Calculated properties

trigonal HfTiSe2Te2 (P-3m1) (uniaxially strained by +1.5% along [11-20]) was studied in r²SCAN+D3(BJ) (remark: without LO-TO splitting), where its top optical phonon equals 270 cm-1.

Within HSE06, Ga4Al3PAs6 (R3m) (-3% uniaxial strain along [0001]) (remark: without LO-TO splitting) is found to have a top optical phonon of 421 cm-1.

Within PBEsol, half-Heusler TaPtGa (remark: without LO-TO splitting) is found to have a top optical phonon of 201 cm-1.

trigonal BaSi2 was studied in HSE06 (remark: without LO-TO splitting), where its top optical phonon equals 411 cm-1. As measured, BaSi2 (orthorhombic, Pnma) has a highest zone-centre phonon of 486 cm⁻¹ (film, Raman microscopy).

cubic CdSc3N (Pm-3m) was studied in r2SCAN (remark: without LO-TO splitting), where its top optical phonon equals 436 cm-1.

orthorhombic AgHSe (Aem2) ((100) biaxial strain, ε = +1%) was studied in rVV10 (remark: without LO-TO splitting), where its top optical phonon equals 2217 cm-1.

Within PBEsol, monoclinic Cs2SnCl4Br2 (C2/m) (remark: without LO-TO splitting) is found to have a top optical phonon of 281 cm-1.

NaBeSb (P-6m2) was studied in PBEsol (remark: without LO-TO splitting), where its top optical phonon equals 539 cm-1.

orthorhombic InGa2AuAs4 (Pmm2) was studied in PBEsol (remark: without LO-TO splitting), where its top optical phonon equals 248 cm-1.

Within HSE06, tetragonal LaZr2Ir2 (I4/mmm) (at 1 GPa) (remark: without LO-TO splitting) is found to have a top optical phonon of 230 cm-1.

Within rVV10, BiSI (P3m1) (remark: without LO-TO splitting) is found to have a top optical phonon of 226 cm-1. Experimentally, BiSI (orthorhombic paraelectric, Pnma) has a highest zone-centre phonon of 285 cm⁻¹ (film, Raman).

Within PBEsol, rhombohedral KMg2Cd2Sb3 (R-3m) (remark: without LO-TO splitting) is found to have a top optical phonon of 295 cm-1.